Computed values

Q: What does BLYP+D3(BJ) give for CClF₃ (Cmc2₁) (at 4 GPa)?
A: The volume is 12.8 Å³ per atom.

Task: estimate the HISS result for Li2CuAsS4 (I-42m).
Answer: volume 19.2 Å³ per atom

Task: estimate the PBEsol result for WAl₅ (R32) (+2.4% uniaxial strain along [1-100]).
Answer: volume 15.4 Å³ per atom

Task: estimate the rVV10 result for SnSeTe (P6₃mc) (remark: doubtful: it relaxed to a cell whose proportions differ from the given one's by over 8%).
Answer: volume 29.9 Å³ per atom

Task: estimate the r2SCAN+rVV10 result for PtAlSn (F4̄3m).
Answer: volume 19.4 Å³ per atom

Task: estimate the r²SCAN result for ilmenite CdSnO3 (R-3).
Answer: volume 13.1 Å³ per atom

Q: What does PBEsol give for Zr₄AuCu (Cmmm)?
A: The volume is 19.7 Å³ per atom.

Q: What does LDA give for Be₄SeTe₃ (P4̄m2) (at 6 GPa)?
A: The volume is 18.7 Å³ per atom.

In experiments on WCl6 (R-3) at ambient pressure, the volume is 25.50 Å³/atom (diffraction).
Task: estimate the r2SCAN+D3(BJ) result for WCl₆ (R3̄) (at 8 GPa).
Answer: volume 20.0 Å³ per atom

Experiment gives unstrained Ti (P63/mmc) a volume of 17.64 Å³/atom (diffraction).
Task: estimate the HISS result for alpha-Ti (P63/mmc) (+2% uniaxial strain along [0001]).
Answer: volume 17.3 Å³ per atom

Q: What does PET-OMat-S (machine-learned potential) give for Sr3Ag2Cu2P4 (P-3m1)?
A: The volume is 21.9 Å³ per atom.

In the lab, GeTe (Fm-3m) shows a volume of 26.81 Å³/atom (diffraction).
Q: What does LDA give for GeTe (R-3m)?
A: The volume is 25.9 Å³ per atom.

Task: estimate the mBEEF result for Ta2WRu (Fm-3m).
Answer: volume 15.8 Å³ per atom

Q: What does HISS give for L21 VRu₂Ga?
A: The volume is 13.0 Å³ per atom.

In the lab, unstrained ZnGeP2 (I-42d) shows a volume of 20.05 Å³/atom (diffraction).
Task: estimate the PBEsol result for chalcopyrite ZnGeP₂ (I4̄2d) (+3.6% biaxial strain in the (001) plane).
Answer: volume 20.4 Å³ per atom

Task: estimate the PBEsol result for ScTaN₂O (Pmc2₁).
Answer: volume 11.9 Å³ per atom

Q: What does PBEsol give for K₂AgRhF₆ (Fm3̄m)?
A: The volume is 15.7 Å³ per atom.

When Cr3Ir (Pm-3n) is measured, the volume is 12.85 Å³/atom (diffraction).
Q: What does HSE06 give for A15 Cr₃Ir?
A: The volume is 12.1 Å³ per atom.

Experimentally, CuGaSe2 (I-42d) has a volume of 21.76 Å³/atom (293 K, diffraction).
Q: What does r2SCAN+D3(BJ) give for chalcopyrite CuGaSe₂?
A: The volume is 21.5 Å³ per atom.

Q: What does PBEsol give for BaCrNiAs₂ (I4̄m2) (+3.6% biaxial strain in the (100) plane)?
A: The volume is 20.8 Å³ per atom.

Q: What does PBEsol give for Ti₂Mg (I4/mmm)?
A: The volume is 18.3 Å³ per atom.

Q: What does PBEsol give for LiGaSeS (I2₁2₁2₁) (+0.75% biaxial strain in the (001) plane)?
A: The volume is 21.4 Å³ per atom.

Task: estimate the HSE06 result for VPtGe (P2₁/m).
Answer: volume 14.3 Å³ per atom

Task: estimate the AM05 result for Tl₂CaGeS₄ (I4̄2m).
Answer: volume 25.2 Å³ per atom

Task: estimate the LDA result for YPt₃B (P4mm).
Answer: volume 15.2 Å³ per atom

Q: What does PET-MAD-S 1.6 (machine-learned potential) give for MgCd3SeTe3 (Pmm2)?
A: The volume is 33.0 Å³ per atom.

Task: estimate the PBEsol result for Pb₅SnTe₆ (C2/m) (+2.25% biaxial strain in the (100) plane).
Answer: volume 33.7 Å³ per atom

Task: estimate the r²SCAN result for ScGaN2 (R-3m).
Answer: volume 10.4 Å³ per atom

Q: What does PBEsol give for KCdP (P6̄m2)?
A: The volume is 27.6 Å³ per atom.

Q: What does r²SCAN give for Ga₂AlPBi₂ (I4̄m2)?
A: The volume is 27.7 Å³ per atom.

Task: estimate the rev-vdW-DF2 result for Cd₅ZnS₄Te₂ (Cm).
Answer: volume 28.2 Å³ per atom

Task: estimate the PET-OMat-S (machine-learned potential) result for AgLi₂PS₄ (I4̄2m).
Answer: volume 20.3 Å³ per atom